Calculated properties

When N<sub>2</sub>SiTi<sub>3</sub> (No. 38) is calculated with r2SCAN, the K<sub>0</sub> is 159 GPa.
We ran SevenNet-0 (machine-learned potential) on L10 CdPd and found that its K<sub>0</sub> is 114 GPa.
We ran PBEsol on zinc-blende boron nitride and found that its K<sub>0</sub> is 387 GPa. When it is measured, the bulk modulus is 401 GPa (zincblende, ceramic).
We ran PET-OMAD-S (machine-learned potential) on AlWCN (P3m1) and found that its K<sub>0</sub> is 217 GPa.
We ran PET-OMat-S (machine-learned potential) on ScInN2 (R-3m) and found that its K<sub>0</sub> is 178 GPa.
We ran LDA on H<sub>3</sub>ILi<sub>4</sub> (No. 221) and found that its K<sub>0</sub> is 28 GPa.
When rock-salt yttrium monosulfide (No. 225) (at 1 GPa) is calculated with PET-OMAD-S (machine-learned potential), the K<sub>0</sub> is 101 GPa. In the lab, YS (Fm-3m) at ambient pressure shows a bulk modulus of 96.95 GPa (single crystal, from ultrasonic single-crystal elastic constants).
When luzonite-type AlAs<sub>4</sub>Ga<sub>3</sub> is calculated with PBEsol, the K<sub>0</sub> is 70 GPa.
We ran PBEsol on Cd<sub>2</sub>SSe (No. 8) and found that its K<sub>0</sub> is 56 GPa.
When MoN<sub>2</sub>Ti (No. 44) is calculated with PBEsol, the K<sub>0</sub> is 342 GPa.
We ran PBEsol on rhombohedral aluminum carbide (at 10 GPa) and found that its K<sub>0</sub> is 203 GPa. Experimentally, Al4C3 (R-3m) at ambient pressure has a bulk modulus of 233 GPa.
We ran PBEsol on CsCl-type RuTi and found that its K<sub>0</sub> is 234 GPa.
We ran PET-OMAD-S (machine-learned potential) on CrB-type scandium monosilicide and found that its K<sub>0</sub> is 103 GPa.
When Cs3KBr4 (Pm-3m) is calculated with PBEsol, the K<sub>0</sub> is 13 GPa.
We ran PET-OMat-S (machine-learned potential) on Al<sub>3</sub>NP<sub>2</sub> (No. 156) and found that its K<sub>0</sub> is 95 GPa.
We ran PBEsol on rhombohedral perovskite KNbO<sub>3</sub> and found that its K<sub>0</sub> is 134 GPa. When KNbO3 (orthorhombic, Amm2) is measured, the bulk modulus is 143 GPa (300 K, isothermal, Murnaghan fit to 12 GPa, high-pressure X-ray diffraction).
When Re<sub>2</sub>W<sub>3</sub> (No. 166) is calculated with PBEsol, the K<sub>0</sub> is 346 GPa.
When beta-cristobalite silica (No. 122) (+2.25% biaxial strain in the (001) plane) is calculated with PBEsol, the K<sub>0</sub> is 22 GPa. In experiments on unstrained SiO2 (rutile-type (stishovite), P42/mnm), the bulk modulus is 302 GPa (ultrasonic interferometry).
When C<sub>3</sub>Hf<sub>4</sub>N (No. 221) is calculated with PBEsol, the K<sub>0</sub> is 265 GPa.
When C<sub>3</sub>Nb<sub>2</sub>Si<sub>2</sub> (No. 139) is calculated with r2SCAN, the K<sub>0</sub> is 208 GPa.
We ran PBEsol on Ag<sub>3</sub>In (No. 25) and found that its K<sub>0</sub> is 102 GPa.
When GeTaW (No. 156) is calculated with PBEsol, the K<sub>0</sub> is 180 GPa.
We ran PET-OMAD-S (machine-learned potential) on RuIr (P-3m1) and found that its K<sub>0</sub> is 348 GPa.
When D022 titanium trialuminide (No. 139) is calculated with PBEsol, the K<sub>0</sub> is 112 GPa. When it is measured, the bulk modulus is 97 GPa (ultrasonic pulse echo).